Computed values

hybrid DFT (HSE06) run on beta-HgS in F4̄3m finished: computed minimum direct band gap = 0.413 eV [experimental value: HgS (F-43m): optical gap 0.54 eV (film, absorption edge from transmission and reflection)]